DFT results

We ran DFT (PBEsol) on Co₃Cr₂ (I4/mmm, no. 139) and found that its electronic DOS in a window of about ±0.2 eV centered on the Fermi energy is 1.185 states/eV per atom.
When ordered In₀.₅Ga₀.₅S₀.₅Te₀.₅ (P3m1, no. 156) is calculated with HSE06+D3(BJ), the calculated minimum vertical band gap is 0.258 eV.
We ran HSE06 hybrid DFT on AgCuS₄SiZn (I4̄, no. 82) and found that its calculated energy gap is 2.42 eV.
When Ga₂Mn₂Si (P3̄m1, no. 164) (spins alternating (11-20) planes) is calculated with DFT (PBEsol), the electronic DOS in a window of about ±0.4 eV centered on the Fermi energy is 0.866 states/eV per atom, the maximum site-projected spin moment is 1.428 μ_B and the energy difference ΔE with respect to the ferromagnetically initialised state is 94.40 meV per Mn atom.
When NiO₆Pb₂Pt (R3, no. 146) is calculated with PET-OMat-S (machine-learned potential), the C44 is 35.57 GPa, the Poisson's ratio (Hill) is 0.335, the longitudinal sound velocity v_l (polycrystalline) is 3.927 km s⁻¹, the v_t (polycrystal) is 1.956 km s⁻¹ and the Debye temperature derived from elastic moduli is 277.8 K.
When GeMoSi₂Ti₄ (Cmmm, no. 65) is calculated with HSE06 hybrid DFT (remark: doubtful: it includes the strain energy of another functional's geometry), the heat of formation is -0.53 eV atom⁻¹.
We ran HSE06 hybrid DFT on ZrNbN (P4/nmm) and found that its mean atomic volume is 14.3 Å^3/atom.
We ran TASK on C₆H₆O₇ (P2₁2₁2₁, no. 19) (at 1 GPa) (remark: doubtful) and found that its m_h* (harmonic average over directions) is 7.971 m0.
We ran MACE-MPA-0 (machine-learned potential) on AsBaO₆Sb (P3̄1m, no. 162) (remark: without LO-TO splitting) and found that its highest phonon wavenumber at q = 0 (without LO–TO splitting) is 684 1/cm.
We ran WC on AlMn (P4/mmm, no. 123) (spins 120° spiral) and found that its magnetic moment is 0.00 Bohr magnetons per atom.
When Mo₃Nb₄V₂ (P3̄m1, no. 164) is calculated with HSE06 hybrid DFT, the electronic DOS in a window of about ±0.2 eV centered on the Fermi energy is 0.730 states/eV per atom.
We ran r2SCAN meta-GGA on AgIn₂LiSe₄ (Fmm2, no. 42) and found that its energy relative to the I4̄ ordering is 7.401 meV per atom.
When Ba₈LaN₁₀Y (P4, no. 75) is calculated with MACE-MPA-0 (machine-learned potential), the mean atomic volume is 22.2 Å^3/atom.
When CrNb₃ (Immm, no. 71) is calculated with RPA@r2SCAN, the heat of formation is 0.06 eV atom⁻¹.
When Mn2Ni5Co (P3m1) is calculated with r2SCAN meta-GGA, the heat of formation is 0.03 eV atom⁻¹.
When Fe₅Ga (C2/m, no. 12) (spins ferromagnetic) is calculated with DFT (PBEsol), the electronic DOS in a window of about ±0.2 eV centered on the Fermi energy is 0.658 states/eV per atom, the spin polarization near E_F is 7.93 % and the maximum site-projected spin moment is 2.269 μ_B.
When scheelite-type O₄ScV (I4₁/a, no. 88) (-0.5% biaxial strain in the (001) plane) is calculated with HSE06 hybrid DFT, the lattice parameter a is 4.824 angstrom, the unit-cell parameter c is 10.71 angstrom, the density is 4.262 g/cm3, the average distance from each atom to its closest neighbor is 1.793 angstrom, the minimum first-shell coordination distance d_min of V is 1.715 angstrom and the distance from V to its farthest first-shell neighbor is 1.715 angstrom. In experiments on unstrained O4ScV (I41/amd), the density is 3600 kg/m³.
When Mo6Co7 (R-3m) (+1.6% uniaxial strain along [0001]) is calculated with r2SCAN meta-GGA, the electronic DOS in a window of about ±0.4 eV centered on the Fermi energy is 1.098 states/eV per atom, the spin polarization near E_F is -22.09 %, the maximum site-projected spin moment is 1.832 μ_B, the strain-induced change in total energy is 2.907 meV per atom and the uniaxial stress (tension positive) is 4.567 GPa.
We ran MACE-MPA-0 (machine-learned potential) on Pt₂Si₃Zr (I4/mmm, no. 139) (remark: without LO-TO splitting) and found that its highest phonon wavenumber at q = 0 (without LO–TO splitting) is 465 1/cm.
When ClCsF₆ (R3̄, no. 148) is calculated with MVS, the median optical transition energy is 8.172 eV.
We ran RPA@r2SCAN on rutile O₂Ta and found that its heat of formation is -2.71 eV atom⁻¹.
When Hg₂MgTe₆Zn₃ (Pmm2, no. 25) is calculated with PET-OMat-S (machine-learned potential), the mean atomic volume is 32.7 Å^3/atom.
When Al₄IrLu₂Ni (Amm2, no. 38) (-1.5% biaxial strain in the (010) plane) is calculated with r2SCAN meta-GGA, the lattice parameter a is 6.833 angstrom, the lattice constant b is 4.125 angstrom, the unit-cell parameter c is 9.774 angstrom, the density is 8.544 g/cm3, the average distance from each atom to its closest neighbor is 2.538 angstrom and the minimum first-shell coordination distance d_min of Ni is 2.434 angstrom.
When PtTi₃ (Pm3̄m, no. 221) is calculated with rMS-RPBEl, the mean atomic volume is 16.2 Å^3/atom. Experiment gives PtTi3 (Pm-3n) a volume of 15.91 Å³/atom (diffraction).